DFT (r2SCAN) predicts that α-sodium iridate has a shear modulus of 54.2 GPa, a Young's modulus of 139 GPa, a Poisson ratio of 0.29, a density of 7.03 g/cm³, a hydrostatic bulk modulus of 105 GPa and a universal anisotropy index of 0.46. As measured, it has a bulk modulus of 89.9 GPa (single crystal, high-pressure single-crystal X-ray diffraction).